## H2Mg2O3 (space group P-3m1)
r²SCAN+D3(BJ) results
formation energy: -2.2 eV per atom

## C5H6N2O5 (space group P-1), P = 3 GPa
r²SCAN+D3(BJ) results
electron effective mass m*: 3.18 m_0

## calcium-ferrite-type CaGa2O4 (space group Pnma)
GW (G0W0 from PBE) results
calculated smallest direct gap: 5.103 eV

## Ti3Cu (space group Pm-3m), +1% biaxial strain in the (110) plane
DFT (PBEsol) results
N(E) within ~0.2 eV of EF: 1.640 states/eV per atom
Fermi-surface average of vF: 1.640 10⁵ m/s
total energy per atom referenced to zero strain: 0.429 meV per atom

## AlKSe2 (space group I4/mcm), biaxial ε∥ = -2.4%, (001) plane
HSE06+BSE results
50th-percentile optical transition energy: 5.945 eV

## AlIrLiTa (space group F-43m)
DFT-LDA results
remark: without LO-TO splitting
maximum zone-center phonon frequency (no LO-TO splitting): 473 1/cm

## CdMgO4Zn2 (space group R3m), biaxial ε∥ = +1%, (11-20) plane
DFT (PBEsol) results
hole effective mass (harmonic mean over directions): 0.427 m_0
total energy per atom referenced to zero strain: 1.439 meV per atom
direction-averaged in-plane stress σip (positive for tension): 1.963 GPa

## Ni3Ru5 (space group Im-3m)
AM05 results
average volume per atom: 12 Å3/atom

## CuS2Sc (space group R-3m)
HSE06 hybrid DFT results
average volume per atom: 22 Å3/atom
measured: CuS2Sc (P3m1): volume 18.40 Å³/atom (diffraction)

## CHfNV (space group R3m), under uniaxial strain of +0.75% in the [1-100] direction
PET-MAD-S 1.6 (machine-learned potential) results
total energy per atom referenced to zero strain: 0.672 meV per atom
uniaxial normal stress (compression negative): 2.781 GPa

## NaMg2AlSe4 (space group I-42m)
PET-OMat-S (machine-learned potential) results
average volume per atom: 27 Å3/atom

## As2NbSi2Ti (space group P4mm)
HSE06 hybrid DFT results
C33: 337.1 GPa
C44: 91.07 GPa
isotropic Poisson ratio (VRH): 0.213
polycrystalline P-wave velocity: 7.056 km s⁻¹
polycrystalline transverse sound velocity: 4.261 km s⁻¹
θD from elastic constants: 560.6 K

## PtS4W (space group C2/m)
r2SCAN meta-GGA results
remark: doubtful: it includes the strain energy of another functional's geometry
formation energy: -0.4 eV per atom

## Pd3Rh (space group Pmmn)
DFT (PBEsol) results
remark: doubtful
N(E) within ~0.2 eV of EF: 1.748 states/eV per atom
largest on-site spin moment: 0.965 Bohr magnetons

## Co4Fe3Pt3 (space group P3m1)
EAM (force field) results
bulk modulus K: 180 GPa

## Au3CrPd4 (space group I4/mmm), spin-unpolarized
WC results
remark: doubtful: it includes the strain energy of another functional's geometry
energy relative to the FM-initialized state: 834.9 meV per Cr atom